{"formula": "triclinic Sc2(SO3)(SO4)2", "sg": "P-1, No. 2", "xc": "r²SCAN", "mean atomic volume [Å³/atom]": 14}
{"formula": "orthorhombic Cu2AlBS4", "sg": "Pmn2_1, No. 31", "xc": "r²SCAN", "mean atomic volume [Å³/atom]": 16}
{"formula": "Cs4CdAs2", "sg": "R-3m", "xc": "r²SCAN", "mean atomic volume [Å³/atom]": 49}
{"formula": "chalcopyrite CaGeN2", "xc": "r²SCAN+rVV10", "mean atomic volume [Å³/atom]": 13}
{"formula": "alpha-cadmium(II) chromate", "xc": "r²SCAN", "mean atomic volume [Å³/atom]": 14, "experiment": "volume = 14.29 Å³/atom (diffraction)"}
{"formula": "tetragonal AcMnPO", "sg": "P4/nmm, No. 129", "xc": "r²SCAN", "mean atomic volume [Å³/atom]": 20}
{"formula": "triclinic CdAsO2F", "sg": "P1, No. 1", "xc": "HSE06+D3", "mean atomic volume [Å³/atom]": 15}
{"formula": "monoclinic chlorine oxytrifluoride", "sg": "P2_1/m, No. 11", "xc": "r²SCAN+rVV10", "mean atomic volume [Å³/atom]": 14}
{"formula": "CaGd2O4", "sg": "Fd-3m", "xc": "r²SCAN", "mean atomic volume [Å³/atom]": 16}
{"formula": "LiAsO3", "sg": "C2/c", "xc": "r²SCAN+D4", "mean atomic volume [Å³/atom]": 11, "experiment": "volume = 11.80 Å³/atom (diffraction)"}
{"formula": "tetragonal Ba2Mn4GeP3", "sg": "P4/mmm, No. 123", "xc": "r²SCAN", "mean atomic volume [Å³/atom]": 22}
{"formula": "triclinic PdPtI4", "sg": "P-1, No. 2", "xc": "optB86b-vdW", "mean atomic volume [Å³/atom]": 33}